Computed values

Calculations on hexagonal Al2HfN3 (space group P6_3/mmc, #194) with r²SCAN yield an atomic volume of 11 A^3/atom.
With r²SCAN, we obtain for tetragonal Mg2Co2H (space group P4/mmm, #123) an atomic volume of 12 A^3/atom.
Calculations on tetragonal Ba3IrO5 (space group P4bm, #100) with r²SCAN yield an atomic volume of 18 A^3/atom.
With r2SCAN+U, we obtain for orthorhombic Li2NiO2 an atomic volume of 9 A^3/atom. When it is measured, the volume is 9.39 Å³/atom (diffraction).
Calculations on Na2OsVO6 (space group C2/m) with HSE yield an atomic volume of 10 A^3/atom.
Calculations on orthorhombic Fe3AlO6 (space group Pna2_1, #33) with r2SCAN+U yield an atomic volume of 10 A^3/atom.
With r2SCAN+U, we obtain for orthorhombic Fe2OsO6 (space group Pbcn, #60) an atomic volume of 10 A^3/atom.
With HSEsol, we obtain for tetragonal BaS3 (barium trisulfide) (space group P-42_1m, #113) an atomic volume of 24 A^3/atom. In the lab, BaS3 (P21212) shows a volume of 24.16 Å³/atom (diffraction).
Calculations on cubic Sr2Ge (distrontium germanide) (space group Fm-3m, #225) with r²SCAN yield an atomic volume of 37 A^3/atom. When Sr2Ge (Pnma) is measured, the volume is 33.67 Å³/atom (diffraction).
With r²SCAN, we obtain for monoclinic Rh2PdSi3 (space group P2_1/c, #14) an atomic volume of 14 A^3/atom.
With HSEsol, we obtain for tetragonal LiAlSiSe4 (space group I-4, #82) an atomic volume of 24 A^3/atom.
Calculations on tetragonal Li5Cd4Al2VS12 (space group P-4, #81) with r²SCAN yield an atomic volume of 22 A^3/atom.